Computed values

DFT-PBEsol gives Ga₂Te₅ (I4/m) ([001] axis strained uniaxially by -2.4%) a static εr of 25.
DFT-r2SCAN predicts that tetragonal scheelite BiVO4 (I41/a) (+2% uniaxial strain along [001]) has a static εr of 100. Experimentally, unstrained BiVO4 (C2/c) has a static permittivity of 68 (polycrystal, microwave measurement at 5 GHz).
DFT-PBEsol gives HfPtSi (F-43m) a static εr of 19.
DFT-r2SCAN predicts that K2NiF4-type Ba₂ZrO₄ (under 12 GPa) has a static εr of 25.
DFT-r2SCAN gives KAlSbH (R3m) a static εr of 9.
DFT-PBEsol predicts that ScAlTe₃ (P2₁/m) (remark: doubtful) has a static εr of 12.
DFT-PBEsol gives CaFe2O4-type SrIn₂O₄ ((010) plane strained biaxially by -3%, remaining dimensions unchanged) a static εr of 13. In the lab, unstrained SrIn2O4 (Pnma) shows a static permittivity of 11.2 (polycrystal, infrared reflectivity).
DFT-PBEsol gives B5PAs2Sb2 (Imm2) (remark: doubtful) a static εr of 11.